Calculated properties

BEEF-vdW gives orthorhombic W3TiC4 [Pmm2] a formation energy of -0.16 eV per atom.
r2SCAN gives SrPb4Se5 [Immm] (remark: without LO-TO splitting) a highest zone-center phonon of 156 cm⁻¹.
HSE06 predicts that cubic Y3ScS4 [Pm-3m] has a density of states within about 0.4 eV of the Fermi level of 0.381 states/eV per atom.
PET-OMat-S (machine-learned potential) gives cubic ScRhNiHg [F-43m] a shear modulus (Hill average) of 20.33 GPa, a Young's modulus (Hill average) of 58.00 GPa, an elastic constant C11 of 134.8 GPa, an elastic constant C12 of 130.9 GPa, an elastic constant C44 of 58.75 GPa and a Poisson's ratio (Hill average) of 0.427.
CHGNet 0.3.0 (machine-learned potential) gives anatase (TiO2) ([001]–[100] shear strain: +3%) an energy relative to the unstrained cell of 1.011 meV/atom and a shear stress of 0.899 GPa.
MACE-MPA-0 (machine-learned potential) predicts that tetragonal Zr8Pt2AgAu [I4/mmm] has a volume of 20.4 Å³ per atom.
SevenNet-l3i5 (machine-learned potential) predicts that rhombohedral In4AlN2As3 [R3m] has an elastic constant C44 of 17.91 GPa, a Poisson's ratio (Hill average) of 0.353, a Vickers hardness (empirical estimate) of 3.187 GPa, a longitudinal speed of sound in a polycrystal of 4.117 km/s, a transverse speed of sound in a polycrystal of 1.961 km/s and an elastic Debye temperature of 233.1 K.
r2SCAN predicts that L12 VRh3 (under uniaxial strain of +2.4% in the [001] direction) has a lowest optical phonon at the zone centre (negative if imaginary) of 102.1 cm⁻¹.
MACE-MPA-0 (machine-learned potential) gives tetragonal SrNi2As2 [I4/mmm] (-1.5% (100) biaxial strain) an energy relative to the unstrained cell of 3.606 meV/atom and a mean in-plane stress, positive in tension of -2.232 GPa.
HSE06 gives tetragonal ScPt2Cu [I4/mmm] a volume of 15.3 Å³ per atom.
r2SCAN gives monoclinic Th4SiGe3Se4 [C2/m] (remark: doubtful: the cell and its end members may not have kept one structure) an energy of mixing from ThSiSe and ThGeSe in the I4/mmm structure of 1.539 meV/atom.
PBEsol gives orthorhombic TaZrWSi6 [Fmm2] a density of states within about 0.2 eV of the Fermi level of 0.229 states/eV per atom, a shear modulus (Hill average) of 139.3 GPa, a Young's modulus (Hill average) of 332.9 GPa, a Poisson's ratio (Hill average) of 0.195, a longitudinal speed of sound in a polycrystal of 6.826 km/s and a transverse speed of sound in a polycrystal of 4.201 km/s.
r2SCAN+D3(BJ) predicts that Fr2BaSrF6 [Fm-3m] (+2% biaxial strain in the (111) plane) has an energy relative to the unstrained cell of 2.741 meV/atom and a mean in-plane stress, positive in tension of 0.952 GPa.
r2SCAN+D3(BJ) gives rhombohedral LaIrH6 [R-3m] (-2.4% (11-20) biaxial strain) an energy relative to the unstrained cell of 5.568 meV/atom and a mean in-plane stress, positive in tension of -4.150 GPa.
GFN1-xTB (tight binding) gives WZ InP (uniaxial ε_[1-100] = +1.5%, ε_⊥ = 0) (remark: without LO-TO splitting) a highest zone-center phonon of 329 cm⁻¹. In the lab, unstrained InP (zinc blende, F-43m) shows a highest zone-centre phonon of 305 cm⁻¹ (single crystal, 300 K, Raman scattering).
HSEsol predicts that orthorhombic YNiB2 [Amm2] (under uniaxial strain of +0.75% in the [100] direction) has a theoretical band gap of 0.00 eV.
PBEsol gives cubic Hf2Ru6C [Fm-3m] (remark: without LO-TO splitting) a highest zone-center phonon of 584 cm⁻¹.
PBEsol gives cotunnite-type PbBr2 [Pnma] a bulk modulus of 23 GPa.
PBEsol predicts that tetragonal NiPdSi4 [P4/mmm] has a density of states within about 0.4 eV of the Fermi level of 0.307 states/eV per atom, a shear modulus (Hill average) of 33.02 GPa, a Young's modulus (Hill average) of 92.12 GPa, a highest zone-centre vibration of the computed cell of 397.6 cm⁻¹, a Poisson's ratio (Hill average) of 0.395 and a longitudinal speed of sound in a polycrystal of 5.986 km/s.
AM05 predicts that monoclinic Mg4S2SeTe [Pm] (remark: doubtful: it includes the strain energy of another functional's geometry) has a formation energy of -1.14 eV per atom.
r2SCAN+SOC predicts that cubic Cs2InBiCl6 [Fm-3m] has a theoretical band gap of 0.33 eV.
HSE06 gives rhombohedral Rh4SiP [R-3m] a bulk modulus of 247 GPa.
rVV10 gives Mg3RhAl3Si2 [P-62m] a density of states within about 0.2 eV of the Fermi level of 0.375 states/eV per atom.
HSE06 gives orthorhombic CoGe4 [Ccce] a formation energy of 0.12 eV per atom.
r2SCAN predicts that Hf2N2Se [P63/mmc] has a hole mass (harmonic mean over directions) of 0.421 m_e.
PET-MAD-S 1.6+D3(BJ) (machine-learned potential) predicts that HgTe [F-43m] (-1.2% biaxial strain in the (001) plane) has a volume of 34.7 Å³ per atom. Experiment gives unstrained HgTe (F-43m) a volume of 33.50 Å³/atom (diffraction).
PBEsol+D3(BJ) gives rhombohedral In4N2PAs [R3m] a density of states within about 0.2 eV of the Fermi level of 0.149 states/eV per atom.
PBEsol gives orthorhombic ZrTiC [Pmmn] an electron-phonon coupling constant λ of 0.476 and an electrons' mean free path at 300 K of 4.306 nm.
rVV10 predicts that trigonal Sc2GeSb2Te7 [P-3m1] (-1% (0001) biaxial strain) has a theoretical band gap of 0.23 eV.
CHGNet 0.3.0 (machine-learned potential) gives L12 Ni3Ge (-1.5% (111) biaxial strain) a volume of 11.2 Å³ per atom.
HSE06 predicts that tetragonal AlBF4 [I-42m] (at the lattice parameters of GaBF4) has a theoretical smallest direct gap of 5.034 eV.
SevenNet-0 (machine-learned potential) predicts that trigonal InB3P3Sb [P3m1] has a volume of 16.1 Å³ per atom.